O4-lithium cobalt dioxide (space group P63mc, #186) (ISPIN = 1) was studied in r2SCAN+U, where its V/N equals 8.3 Å^3/atom. Measurements on LiCoO2 (R-3m) find a volume of 8.06 Å³/atom (diffraction).

Within phonons alone in PBEsol, at 300 K, MgPt2Zn (space group P4/mmm) is found to have a 300 K mean free path of conduction electrons of 36.1 nm.

Within DFT (PBEsol), La(CN2)F (space group Cmcm) is found to have a PBEsol (∂P/∂T)_V at room temperature of 4.14 MPa/K and a PBEsol magnitude of the thermal pressure coefficient αK_T at room temperature of 4.14 MPa/K.

Within r2SCAN meta-GGA, NaSH·H2O (space group Cc, #9) is found to have a V/N of 14.8 Å^3/atom.

LiSbSiO5 (space group Cc) was studied in r2SCAN, at 0 K, by one route, where its P_s equals 5.1 μC/cm².

Within r2SCAN meta-GGA, sodium tellurate(IV) (space group Cc, #9) is found to have an E_form of -1.56 eV/atom. Experiment gives Na2TeO3 (P21/c) a formation enthalpy of -1003 kJ/mol.

In1 Pd5 Se1 (space group P4/mmm, #123) was studied in r2SCAN meta-GGA, where its photon-energy span of the hyperbolic band equals 0.00 eV, its chroma equals 3, its color coordinate L* equals 81, its CIELAB a* equals 3, its colour coordinate b* equals 2 and its plasma energy (minimum over polarisation directions) equals 3.26 eV.

GeO2 (space group Ama2) was studied in r2SCAN+rVV10, where its mass per unit volume equals 3.66 g/cm³ and its cohesion energy equals 5.01 eV/atom. Experiment gives GeO2 (phase not stated) a density of 4.228 g/cm³ (298 K) and a cohesive energy of 5.01 eV per atom (heats of formation).